First-principles data

Formula & Symmetry & System & Theory & Remark & Result & observed \\
\hline
tetragonal Ca$_{2}$IrInN & P4/mmm & - & optB86b-vdW & doubtful: it includes the strain energy of another functional's geometry & energy of formation -0.64 eV per atom & - \\
monoclinic ordered SnSe$_{0.75}$S$_{1.25}$ & Cm & - & rVV10 & - & energy of formation -0.42 eV per atom & - \\
Ti4C2AsSe & P-6m2 & - & PBEsol+DMFT & - & largest lasting moment of a d shell in the paramagnet 0.092 μB; largest instantaneous moment of a d shell 1.558 μB; mass enhancement of the quasiparticles 1.113 & - \\
monoclinic Ba$_{3}$Sr$_{3}$P$_{3}$ICl$_{2}$ & Cm & - & DFT-LDA & - & volume 31.6 Å³ per atom & - \\
HfSiO4 & I41/amd & +1% biaxial strain in the (001) plane & r2SCAN meta-GGA & - & lattice constant a 6.648 Å; lattice constant c 5.936 Å; density 6.851 g/cm³; mean distance to the nearest neighbour 1.712 Å; shortest distance from Hf to its first shell of neighbours 2.142 Å; longest distance from Hf to its first shell of neighbours 2.255 Å & unstrained HfSiO4 (hafnon, I41/amd): a = 6.57, c = 5.96 Å; unstrained HfSiO4 (tetragonal, I41/amd): density 7 g/cm³ (298 K) \\
rhombohedral NaYSeTe & R3m & - & DFT (PBEsol) & - & hole mass (harmonic mean over directions) 0.362 m_e; shear modulus (Hill average) 22.59 GPa; Young's modulus (Hill average) 56.11 GPa; elastic constant C11 78.15 GPa; elastic constant C12 21.06 GPa & - \\
monoclinic ordered LiInSe$_{1.5}$Te$_{0.5}$ & C2 & - & r2SCAN meta-GGA & - & lattice constant a 13.36 Å; lattice constant b 6.069 Å; lattice constant c 6.173 Å; density 4.514 g/cm³; mean distance to the nearest neighbour 2.596 Å; β of the conventional cell 116.7 ° & - \\
tetragonal AgY$_{2}$AsTe$_{2}$ & I$\bar{4}$m2 & - & r2SCAN meta-GGA & - & energy of formation -1.03 eV per atom & - \\
AcGaF6 & R-3m & - & r2SCAN meta-GGA & - & volume 12.8 Å³ per atom & - \\
monoclinic ordered In$_{0.5}$Ga$_{0.25}$Al$_{0.25}$P$_{0.75}$Sb$_{0.25}$ & Cm & - & HSE06 hybrid DFT & - & theoretical band gap 0.92 eV & - \\
rhombohedral Ca$_{2}$PdPt$_{3}$ & R$\bar{3}$m & - & DFT (PBEsol) & - & bulk modulus 141 GPa & - \\
orthorhombic Pb$_{2}$CdS$_{3}$ & Immm & - & HSE06 hybrid DFT & - & volume 24.5 Å³ per atom & - \\
monoclinic ordered K$_{0.4}$Li$_{0.6}$I & C2/m & - & DFT-LDA & - & volume 31.3 Å³ per atom & - \\
RbAuC2 & P42/mmc & - & PET-OMat-S (machine-learned potential) & - & highest zone-centre vibration of the computed cell 1991 cm⁻¹ & - \\
Al3GaN2As2 & Amm2 & - & DFT (PBEsol) & - & density of states within about 0.2 eV of the Fermi level 0.188 states/eV per atom & - \\
Li2HgI4 & I-42m & at 0.5 GPa & DFT (PBEsol) & - & volume 34.0 Å³ per atom & - \\
monoclinic Mg$_{2}$Hg$_{4}$SeS$_{5}$ & Cm & - & DFT (PBEsol) & doubtful: it relaxed to a cell whose proportions differ from the given one's by over 8% & volume 24.9 Å³ per atom & - \\
hexagonal BaZnGe & P6$_{3}$/mmc & under biaxial strain of +2.4% in the (0001) plane & DFT-LDA & - & lowest optical phonon at the zone centre (negative if imaginary) 67.17 cm⁻¹ & - \\
orthorhombic Ca$_{2}$TaNO$_{3}$ & Cmcm & - & DFT (PBEsol) & - & energy of formation -2.62 eV per atom & - \\
ZrAuAg2 & I4/mmm & - & PET-OMat-S (machine-learned potential) & without LO-TO splitting & top optical phonon 178 cm⁻¹ & - \\
K2SeCl4 & I4/mmm & - & PBE0 & - & volume 31.2 Å³ per atom & - \\
RhIn2 & I4/mcm & - & HSE06 hybrid DFT & - & lowest optical phonon at the zone centre (negative if imaginary) 37.26 cm⁻¹ & - \\
tetragonal ordered Sc$_{0.25}$In$_{0.25}$Al$_{0.5}$N & P$\bar{4}$m2 & - & PBEsol on HSE06 bands+SOC & - & electron mobility at 300 K (mean over directions) 738.0 cm²/(V s); electron mobility at 300 K (in the basal plane) 720.3 cm²/(V s); electron mobility at 300 K (along c) 773.3 cm²/(V s); hole mobility at 300 K (mean over directions) 31.86 cm²/(V s); hole mobility at 300 K (in the basal plane) 37.01 cm²/(V s); hole mobility at 300 K (along c) 21.57 cm²/(V s) & - \\
rhombohedral Sc$_{4}$Ir$_{2}$Au & R$\bar{3}$m & - & DFT (PBEsol) & - & bulk modulus 129 GPa & - \\
monoclinic Si & C2/m & (001) in-plane biaxial strain of +4.5%, no out-of-plane cell relaxation & DFT (PBEsol) & - & energy relative to the unstrained cell 46.31 meV/atom; mean in-plane stress, positive in tension 7.256 GPa & - \\
3R-WSe$_{2}$ & R3m & - & rVV10 & - & volume 21.4 Å³ per atom & WSe2 (P63/mmc): volume 20.26 Å³/atom (diffraction) \\
Ba2BiSbO6 & R-3 & +1% biaxial strain in the (0001) plane & r2SCAN meta-GGA & - & theoretical band gap 2.33 eV & - \\
hexagonal SrPt$_{3}$Si$_{2}$ & P6/mmm & - & SevenNet-0 (machine-learned potential) & without LO-TO splitting & top optical phonon 309 cm⁻¹ & - \\
orthorhombic Li$_{2}$MgIr$_{3}$Ni$_{3}$Ga$_{3}$ & Imm2 & - & r2SCAN meta-GGA & - & density of states within about 0.4 eV of the Fermi level 0.281 states/eV per atom; highest zone-centre vibration of the computed cell 467.7 cm⁻¹; energy of mixing from MgIrNiGa and LiIrNiGa in the F-43m structure -6.949 meV/atom & - \\
monoclinic ordered LaLuP$_{0.5}$Sb$_{0.5}$Bi & P2/m & - & rev-vdW-DF2 & - & theoretical band gap 0.00 eV & - \\
trigonal HfZrPtS$_{6}$ & P3m1 & - & r²SCAN+rVV10 & - & hole mass (harmonic mean over directions) 1.004 m_e & - \\
SrPdF6 & Fm-3m & - & r2SCAN meta-GGA & - & theoretical smallest direct gap 2.702 eV & - \\